DFT (PBEsol) gives Ti4Al2CN (space group P-3m1) (-1.5% uniaxial strain along [1-100]) a DOS within ~0.2 eV of EF of 0.448 states/eV per atom, an E_strained − E_unstrained of 2.675 meV atom⁻¹ and a uniaxial tensile stress (negative in compression) of -4.310 GPa.

MACE-MPA-0 (machine-learned potential) gives K2TaNbO6 (space group Fm-3m, cubic) a G_VRH of 107.3 GPa, a Young's modulus (Voigt–Reuss–Hill average) of 265.1 GPa, an energy difference ΔE with respect to the Amm2 phase of 0.82 meV atom⁻¹, a ν (Hill average) of 0.235, a longitudinal sound speed in the polycrystalline material of 7.421 km s⁻¹ and a shear sound speed (polycrystalline) of 4.367 km s⁻¹.

GFN1-xTB (tight binding) gives tungstenite (WS2) (space group P6_3/mmc, hexagonal) (remark: doubtful: it relaxed to a cell whose proportions differ from the given one's by over 8%) a cell volume per atom of 17.1 Å³/atom. Experimentally, it has a volume of 17.68 Å³/atom (diffraction).

DFT (PBE) gives PdNiZn2 (space group P4/mmm, tetragonal) (+1.6% uniaxial deformation along [110]) a ⟨ε⊥⟩ of -0.465 %.

DFT (PBE) gives SiSn (space group Fm-3m) a DOS within ~0.2 eV of EF of 0.519 states/eV per atom and an average Fermi velocity of 12.93 10⁵ m/s.

DFT (PBE) predicts that YGa3 (space group Pm-3m) (at 10 GPa) has a DOS within ~0.2 eV of EF of 0.371 states/eV per atom and an average Fermi velocity of 8.085 10⁵ m/s.

revPBE gives FeNiO2 (space group P3m1, trigonal) a magnetic moment per atom of 1.50 Bohr magnetons per atom.

MACE-MPA-0 (machine-learned potential) predicts that Mg2ZrTiO6 (space group P4/mmm, tetragonal) has an E_f of -2.59 eV per atom.

DFT (PBE) gives cubic CsPbF3 (space group Pm-3m) a hole eff. mass (directional harmonic avg.) of 0.378 m0.

optB88-vdW gives Mn2AsP2 (space group P6_3/mmc, hexagonal) (+0.75% equibiaxial strain in (11-20)) a DOS within ~0.2 eV of EF of 0.720 states/eV per atom.

DFT (PBEsol) gives zincblende ZnS a unit-cell parameter a of 5.359 Å, a calculated density of 4.206 g/cc, a mean nearest-neighbour distance of 2.320 Å, a shortest S–X distance (X in the first shell) of 2.320 Å and a maximum distance from S to its first-shell neighbors of 2.320 Å. Measurements on ZnS (F-43m) find a = 5.406 Å (sphalerite, synthetic) and a density of 4080 kg/m³, or 4.08 g/cm³ (polycrystal, standard CVD).

DFT (PBEsol) predicts that YNi4B (space group P6/mmm, hexagonal) (biaxially strained by +3.6% in the (10-10) plane, cell otherwise fixed) has a DOS within ~0.4 eV of EF of 0.651 states/eV per atom, an E_strained − E_unstrained of 36.10 meV atom⁻¹ and an average in-plane stress (σxx + σyy)/2 (tensile > 0) of 12.67 GPa.

r2SCAN meta-GGA predicts that cubic CsSnI3 (space group Pm-3m) (-1.6% biaxial strain in the (111) plane) has a theoretical bandgap energy of 0.23 eV.

PBEsol+D3(BJ) predicts that a two-dimensional structure of BiSbTe3 has a theoretical minimum direct energy gap of 1.018 eV.

DFT (PBEsol) predicts that Cu2CoSnS4 (space group Fmm2, orthorhombic) has a cell volume per atom of 18.6 Å³/atom. Experiment gives Cu2CoSnS4 (I-42m) a volume of 19.63 Å³/atom (diffraction).

vdW-DF2 gives hcp Lu (at p = 2 GPa) (remark: doubtful) an average Fermi velocity of 2.903 10⁵ m/s.

r²SCAN0 gives GaAlSb2 (space group P3m1, trigonal) a theoretical bandgap energy of 1.73 eV.

DFT (PBEsol) gives InSb-IV (space group Cmcm, orthorhombic) (+1.6% uniaxial deformation along [001]) a DOS within ~0.4 eV of EF of 0.379 states/eV per atom, an E_strained − E_unstrained of 1.482 meV atom⁻¹ and a uniaxial tensile stress (negative in compression) of 0.924 GPa.

DFT-LDA predicts that TaVC (space group P3m1, trigonal) has a cell volume per atom of 12.0 Å³/atom.

DFT (PBE) predicts that HgMg2STe2 (space group P3m1, trigonal) has an E_f of -0.74 eV per atom.

r²SCAN+D3(BJ)-ATM predicts that MgZnO2 (space group R3m, rhombohedral) (remark: doubtful) has a hole eff. mass (directional harmonic avg.) of 0.824 m0.

WC predicts that VCuI2F (space group C2/m, monoclinic) (at p = 6 GPa) (remark: doubtful: differences from other cells or methods may come from unequal k-meshes, smearings or other settings) has a largest local magnetic moment (spin contribution) of 2.377 μ_B.

SCAN predicts that CdGa2GeN4 (space group I-4, tetragonal) has a theoretical minimum direct energy gap of 1.213 eV.

HSE06 hybrid DFT gives a two-dimensional structure of SnGeSe2 (in-plane strain: +4.5%, biaxial) an ionization energy of 5.55 eV.

DFT (PBEsol) predicts that Mg3Zn2S5 (space group Immm, orthorhombic) (-3% uniaxial deformation along [010]) has a unit-cell parameter a of 3.648 Å, a lattice parameter b of 4.968 Å, a lattice parameter c of 18.21 Å, a calculated density of 3.662 g/cc, a mean nearest-neighbour distance of 2.484 Å and a shortest Mg–X distance (X in the first shell) of 2.484 Å.

DFT (PBE) predicts that SnHfO4 (space group I41/a) has a theoretical bandgap energy of 3.16 eV.

DFT (PBEsol) gives CdZn3S2Te2 (space group Amm2) (Ima2 order) an E_f of -0.51 eV per atom.

r2SCAN meta-GGA predicts that CdMg2ZnS3Se (space group Cm, monoclinic) (-2.4% equibiaxial strain in (001)) has a cell volume per atom of 22.9 Å³/atom.

DFT (PBEsol) predicts that w-BN (space group P63mc) (+1.5% uniaxial strain along [0001]) has an E_strained − E_unstrained of 4.099 meV atom⁻¹ and a uniaxial tensile stress (negative in compression) of 14.81 GPa.

DFT (PBE) predicts that Pb2P2O7 (space group P21/c) (+3% biaxial strain in the (001) plane) has a cell volume per atom of 17.9 Å³/atom. In experiments on unstrained Pb2P2O7 (P-1), the volume is 13.86 Å³/atom (diffraction).

DFT (PBE) gives InGaAl2P4 (space group P-4m2) a G_VRH of 42.95 GPa, a Young's modulus (Voigt–Reuss–Hill average) of 108.2 GPa, an elastic stiffness constant C11 of 141.2 GPa, an elastic stiffness constant C12 of 29.09 GPa and an elastic stiffness constant C13 of 55.16 GPa.

HSE06@PBE predicts that CsO3Cl (space group Pmn2_1, orthorhombic) has a theoretical minimum direct energy gap of 6.971 eV.